- tetragonal K2HgSnSe4 (I-42m, No. 121), +3% (001) biaxial strain: DFT-PBEsol cell volume per atom 29.3 A^3/atom [experiment: unstrained K2HgSnSe4 (I-42m): volume = 28.27 Å³/atom (diffraction)]